Simulation summary

Formula & Symmetry & System & measured & Functional & Result \\
\hline
AuCuO$_2$ & #12 & - & - & DFT-r2SCAN & density 9.57 g/cm^3; E$_{hull}$ (compound itself excluded from the hull) 24 meV atom⁻¹; cohesive energy (E$_{coh}$) 3.71 eV/atom; DOS(E$_F$) 0.47 per eV per atom \\
AcAu$_2$ & #191 & - & - & DFT-r2SCAN & ΔE$_f$ -0.9 eV/atom \\
dicesium telluride & #225 & - & Cs2Te (Pnma): band gap = 3.3 eV & DFT-PBE & calculated band-gap energy 1.8 eV \\
CrO$_3$Rb$_2$ & #63 & - & - & r2SCAN+U & ΔE$_f$ -2.0 eV/atom \\
Li7AsF4 & I4/mmm & - & - & DFT-HSE06 & atomic volume 11 Å3/atom \\
Br$_3$SeW & #12 & - & - & DFT-HSE06 & calculated direct gap E$_g$^dir 1.83 eV \\
As$_2$HgRb$_4$ & #166 & - & - & r2SCAN+rVV10 & calculated direct gap E$_g$^dir 1.02 eV \\
Ruddlesden-Popper Co$_2$F$_7$K$_3$ & - & - & - & r2SCAN+U & atomic volume 15 Å3/atom \\
oxygen & #12 & - & - & DFT-r2SCAN & magnetization M 0.0 μ_B/atom \\
Al$_3$La$_2$Os$_9$Y$_4$ & #166 & - & - & DFT-r2SCAN & calculated band-gap energy 0.0 eV \\
EuPbS$_2$ & #123 & - & - & r2SCAN+rVV10 & density 6.81 g/cm^3; E$_{hull}$ (compound itself excluded from the hull) 3 meV atom⁻¹; cohesive energy (E$_{coh}$) 4.49 eV/atom; DOS(E$_F$) 0.07 per eV per atom \\
NaNb$_2$O$_4$ & #58 & - & - & DFT-r2SCAN & ΔE$_f$ -2.6 eV/atom \\
aluminium trifluoride & #155 & - & AlF3 (R-3c): band gap = 11.0 eV (approximate value) & DFT-HSE06 & calculated band-gap energy 10.6 eV \\
Zn2(BO3)(OH) & P21 & - & band gap = 5.33 eV (powder, 295 K, diffuse reflectance) & DFT-HSE06 & calculated direct gap E$_g$^dir 5.14 eV \\
K2NiF4-type F$_4$MgRb$_2$ & #139 & - & - & DFT-PBE & calculated direct gap E$_g$^dir 6.36 eV \\
Cs6FeMo2O10 & P1 & - & - & DFT-r2SCAN & maximum local magnetic moment 2.90 Bohr magnetons; net magnetization 0.00 T; magnetic energy difference ΔE = E$_{other}$ − E$_{FM}$ (lowest-energy other order) -282 meV per magnetic atom \\
EuMg & #221 & - & - & DFT-PBE & bulk modulus B 24 GPa \\
cubic cobaltous oxide & #225 & - & volume = 9.65 Å³/atom (diffraction) & r2SCANh & atomic volume 9 Å3/atom \\
Ca2HfO4 & Pbam & - & - & r2SCAN+rVV10 & ΔE$_f$ -3.6 eV/atom \\
Rb2Au3Tl & Pmma & - & - & HSEsol & calculated band-gap energy 0.0 eV \\
zirconium(II) iodide & #8 & - & ZrI2 (P21/m): volume = 31.61 Å³/atom (diffraction) & r2SCAN+D3 & atomic volume 33 Å3/atom \\
KBiTi2O6 & Amm2 & no spin & - & DFT-r2SCAN & ΔE$_f$ -2.7 eV/atom \\
orthorhombic diantimony triselenide & #62 & - & band gap = 1.2 eV (300 K) & r2SCAN+rVV10 & calculated band-gap energy 1.1 eV \\
F$_4$Li$_2$V & #65 & - & - & r2SCAN+U & atomic volume 11 Å3/atom \\
BaS$_8$Ti$_6$ & #148 & - & - & DFT-PBE & atomic volume 21 Å3/atom \\
Li12Cu5Al3 & Pmm2 & - & - & DFT-PBE & density 2.56 g/cm^3; E$_{hull}$ (compound itself excluded from the hull) 12 meV atom⁻¹; cohesive energy (E$_{coh}$) 2.48 eV/atom; DOS(E$_F$) 0.37 per eV per atom \\
caesium silver bismuth iodide & #164 & - & - & r2SCAN+rVV10 & ΔE$_f$ -1.0 eV/atom \\
LaMgBi & I4/mmm & - & - & r2SCAN+rVV10 & density 7.04 g/cm^3; E$_{hull}$ (compound itself excluded from the hull) 87 meV atom⁻¹; cohesive energy (E$_{coh}$) 3.65 eV/atom; DOS(E$_F$) 0.41 per eV per atom \\
OsPd$_2$ReTi$_4$ & #123 & - & - & DFT-PBE & magnetization M 0.0 μ_B/atom \\
GeLiPtY & #216 & - & - & DFT-PBE & atomic volume 19 Å3/atom \\
Cu$_2$F$_{15}$V$_2$ & #2 & - & - & r2SCAN+U & atomic volume 13 Å3/atom \\
Co$_3$Li$_2$O$_8$Te & #12 & - & - & r2SCAN+U & maximum local magnetic moment 2.58 Bohr magnetons; net magnetization 0.24 T; magnetic energy difference ΔE = E$_{other}$ − E$_{FM}$ (lowest-energy other order) 6 meV per magnetic atom \\